DFT results

Formula & Space group & Method & Mean atomic volume [A^3/atom] & observed \\
\hline
α-tin monoxide & #129 & PBE+D3(BJ) & 17.5 & volume 17.48 Å³/atom (diffraction) \\